[an optimally tuned hybrid with spin-orbit coupling] Mg₄TeSe₃ (P4̄3m): calculated energy gap = 3.80 eV
[r2SCAN] RbPd₄S₂ (Cmmm): heat of formation = -0.52 eV atom⁻¹
[PBE0] Sr2Zr7O16 (R-3): calculated energy gap = 6.50 eV
[r2SCAN, for the best-conducting or the mean polarisation] Ba5Pd2Au5 (C2/m): lowest plasmon energy (best-conducting or mean polarization) = 7.36 eV
[r2SCAN] MgCu4In (F-43m), (100) surface: WF = 3.95 eV
[r2SCAN] Li₃MgZn (R3m), spin-orbit: if heavy: r2SCAN resistivity of a square wire of width 8 nm at room temperature, including any spin-orbit correction = 26.6 μΩ-cm
[r2SCAN+rVV10] double perovskite Ba2NiMoO6 (Fm-3m): heat of formation = -2.59 eV atom⁻¹
[derived from AMSET without the carriers' screening of phonons (r2SCAN's bands fitted to HSE06's, with spin-orbit coupling), and from the phonons' Boltzmann equation (r2SCAN+rVV10)] Mo₂TeSe₃ (Pbcm), temperature: 300: peak n-type ZT at room temperature with the calculated lattice thermal conductivity = 0.065
[GW (G₀W₀@r2SCAN)] Ga₂GeTe (I4̄2d), start: r²SCAN: calculated energy gap = 1.33 eV
[HSE06 with 10% exact exchange] OsSbS (P2₁/c), share: 10: Eg (HSE06, α = 10%) = 1.47 eV; vs observed: band gap 1.2 eV (powder, 300 K, handbook value)
[r2SCAN] SmMoO₄F (P2₁/c): atomic volume = 14.7 Å3/atom
[Eliashberg theory (on r2SCAN's linear response, with PBEsol's spin-orbit correction)] Ta2V2C3 (C2/m): electron–phonon coupling constant times mean square phonon energy (r2SCAN, including any spin–orbit correction) = 888 meV², logarithmic average phonon frequency ω_log in r2SCAN, including any spin-orbit correction = 29.1 meV